DFT results

- TiNi6Ga (space group P4/mmm, no. 123): PET-OMat-S (machine-learned potential) V/N 11.5 Å^3/atom
- Pb8Se5STe2 (space group F222, no. 22): PET-OMat-S (machine-learned potential) V/N 31.0 Å^3/atom
- Cd2SnPbAs2Sb2 (space group P1, no. 1): PET-OMat-S (machine-learned potential) V/N 33.6 Å^3/atom
- MgHf2C (space group R-3m, no. 166): r2SCAN V/N 18.0 Å^3/atom
- AgZnAlSe3 (space group P1): r2SCAN V/N 24.0 Å^3/atom
- SnS2 (space group Pa-3, no. 205): r2SCAN V/N 21.1 Å^3/atom
- HfZr3In4N8 (space group I4mm): r2SCAN V/N 12.4 Å^3/atom
- Ag2CdGeTeS3 (space group P1): HSE06 V/N 25.4 Å^3/atom
- Zn3Al (space group P4/mmm, no. 123): r²SCAN+D3(BJ) V/N 14.5 Å^3/atom
- Ti2PS2 (space group R-3m, no. 166): vdW-DF3-opt2 V/N 17.4 Å^3/atom
- Ba2Zn3HgAl2Ge2 (space group C2, no. 5): r2SCAN V/N 22.6 Å^3/atom
- Y3CoTe (space group P2_1/m, no. 11): PBEsol V/N 24.8 Å^3/atom
- La6CuAuAl6Si4 (space group P-62m, no. 189): PET-OMat-S (machine-learned potential) V/N 22.4 Å^3/atom
- In4AlP2As3 (space group Cm, no. 8): HSE06 V/N 26.1 Å^3/atom
- Na2LaRuO6 (space group I4/mmm, no. 139): PBEsol V/N 14.7 Å^3/atom
- LaSc3Co4Ge2Si2 (space group I4mm, no. 107): r²SCAN+rVV10 V/N 16.7 Å^3/atom
- CoNi3 (space group R-3m, no. 166): MEAM (force field) V/N 11.0 Å^3/atom
- FrAgS (space group Cmcm, no. 63): r2SCAN V/N 35.7 Å^3/atom
- BaBi2O6 (space group Fddd): r2SCAN V/N 17.4 Å^3/atom
- HfSi (space group Fm-3m, no. 225): AM05 V/N 18.5 Å^3/atom [lab value: HfSi (Pnma): volume 16.97 Å³/atom (diffraction)]
- Pt4AuCu (space group P4/mmm, no. 123): r²SCAN+SOC V/N 15.0 Å^3/atom
- Au4Cu2Zn3 (space group C2/m, no. 12): PET-MAD-S 1.6 (machine-learned potential) V/N 15.1 Å^3/atom
- Hg4TeSO8 (space group P2, no. 3): rev-vdW-DF2 V/N 18.3 Å^3/atom
- H3CdSI3 (space group P1): rVV10 V/N 28.7 Å^3/atom